Simulation summary

Formula & Symmetry & Case & experiment & Functional & Remark & Result \\
\hline
Hf2AgCu & P4/mmm & - & - & GGA-PBEsol & - & bulk resistivity at room temperature 34.8 μΩ-cm \\
beta-cobalt(II) pyroarsenate & C2/m & at 15 gigapascals & Co2As2O7 (P-1) at ambient pressure: volume 11.81 Å³/atom (295 K, diffraction) & vdW-DF2 & doubtful: the cell isn't fully relaxed & volume 11.5 Å³/atom \\
K2PdS2 & Cmc21 & - & - & r²SCAN & - & volume 24.9 Å³/atom \\
HfZr3In2 & P-3m1 & - & - & DFT-LDA & - & volume 20.9 Å³/atom \\
Y3PdCd2 & P4/mmm & - & - & HSE & - & volume 24.7 Å³/atom \\
In2Al2P3As & R3m & - & - & HISS & - & calculated Eg 1.74 eV \\
Al5P2Sb3 & C2 & - & - & vdW-DF-C09 & - & E_f -0.30 eV/atom \\
Ca2PbCl6 & C2/m & - & - & rVV10 & without LO-TO splitting & ω_max(Γ) 230 cm^-1 \\
Cu3ScS4 & Cmmm & - & - & r²SCAN & - & ρ 4.787 g/cm3; mean nearest-neighbour (NN) spacing 2.450 Å; cell length a 7.095 Å; b-axis lattice constant 9.891 Å; unit cell dimension c 3.597 Å; average nearest-neighbor distance at the 6-coordinate Cu site 2.494 Å \\
GeZr3O8 & I-42m & - & - & HSE & - & calculated Eg 5.72 eV \\
RuNi3Si2 & P4mm & - & - & DFT-LDA & - & calculated Eg 0.00 eV \\
CaCdSi & P4/nmm & - & - & HSE & - & calculated Eg 0.00 eV \\
HfZrO4 & I-4m2 & - & - & GGA-PBEsol & - & calculated Eg 4.03 eV \\
Nb2B & R-3m & - & - & r2SCAN+rVV10+SOC & - & volume 14.2 Å³/atom \\
Ru5NiAl6 & P4/mmm & - & - & r²SCAN & - & volume 13.0 Å³/atom \\
CrWSb4 & I422 & - & - & SCAN & doubtful: it includes the strain energy of another functional's geometry & CrSb2–WSb2 mixing energy (I4/mcm endmembers as reference) -4.204 meV per atom \\